DFT results

r2SCAN gives Fe20Nb3B6 (No. 225) a calculated band-gap energy of 0.0 eV. r2SCAN gives Zr2HfN (No. 20) an atomic volume of 18 A^3/atom. r2SCAN predicts that a (010)-oriented Pt5Fe surface (No. 65) has a WF of 5.4 eV. r2SCAN, from the Fermi surface gives ZrHfN2 (No. 166) an average plasma frequency of 7.85 eV. Boltzmann equation in the hybrid HSE06 gives CdHg4Se5 (No. 119) (temperature: 300) a mean relative phonon linewidth at 300 K (BTE, HSE06) of 5.19 %. r2SCAN predicts that GaZn3Cu4 (No. 123) has a photon-energy span of the hyperbolic band of 0.00 eV, a chroma in the L*a*b* color space of 6, a color coordinate L* of 77, a CIELAB red–green component of -2, a color coordinate b* of -6 and a minimum plasma frequency over polarization directions of 8.91 eV. PBEsol predicts that Ta2Te (No. 129) has a logarithmic average phonon frequency ω_log of 11.3 meV, a clean-limit London penetration depth of 108 nm, a coherence length ξ of the defect-free superconductor of 26 nm, a relative spread of the superconducting gap Δk across the Fermi surface of 49 % and an electron–phonon coupling constant times mean square phonon energy of 162 meV². r2SCAN predicts that V3Bi2Ca3O14 (No. 2) has a calculated band-gap energy of 0.0 eV. isotropic Eliashberg theory in r2SCAN predicts that Heusler AlHfNi2 (No. 225) has a r2SCAN-based critical temperature within the isotropic Migdal–Eliashberg formalism of 2.7 K. As measured, it has a superconducting temperature of 0.74 K. r2SCAN gives Cu4ThLi (No. 216) a density of 8.77 g/cm3, an energy relative to the most stable decomposition products of 2 meV per atom, an E_coh of 3.97 eV atom⁻¹ and a total DOS at the Fermi energy of 0.55 per eV per atom. PBEsol gives half-Heusler BiCuMg a density of 7.75 g/cm3, an energy relative to the most stable decomposition products of 0 meV per atom and a total DOS at the Fermi energy of 0.18 per eV per atom. r2SCAN gives ZrHf3O8 (No. 121) a maximum directional lattice thermal conductivity at 300 K from the Boltzmann transport equation with r2SCAN of 3.27 W/m·K.